{"compound": "rocksalt MgS", "space_group": "Fm-3m", "system": "-1.5% uniaxial strain along [001], other dimensions held", "method": "GW (G0W0 from PBE)", "theoretical energy gap [eV]": 4.2}
{"compound": "MoS2Se2W", "space_group": "Cm", "lab value": "MoS2Se2W (alloy, P63/mmc): optical gap = 1.74 eV (nanostructure, UV-Vis absorbance)", "method": "GW (G0W0 from PBEsol)", "theoretical energy gap [eV]": 1.1}
{"compound": "Co3Pd", "space_group": "R-3m", "method": "PBE", "theoretical energy gap [eV]": 0.0}
{"compound": "CdHgSeTe", "space_group": "Pmm2", "system": "+5.4% shear strain between [001] and [010]", "method": "r²SCAN", "remark": "doubtful: the gap is so narrow that the bands may be crossed or inverted", "theoretical energy gap [eV]": 0.1}
{"compound": "ordered Cd0.5Zn0.5O", "space_group": "P-4m2", "system": "+1.5% uniaxial strain along [100]", "method": "PBE", "theoretical energy gap [eV]": 0.0}
{"compound": "ordered In0.6Al0.4P", "space_group": "R3m", "lab value": "In0.6Al0.4P (alloy, P63mc): band gap = 2.23 eV (nanostructure, 300 K, photoluminescence)", "method": "HSEsol", "theoretical energy gap [eV]": 1.8}
{"compound": "Mg2O6PbZr", "space_group": "Fm-3m", "method": "HSE06@PBE", "theoretical energy gap [eV]": 2.2}
{"compound": "MoSSe", "space_group": "P63mc", "lab value": "MoSSe (P3m1): optical gap = 1.68 eV (film, 1 layer, photoluminescence)", "method": "optB88-vdW", "theoretical energy gap [eV]": 0.8}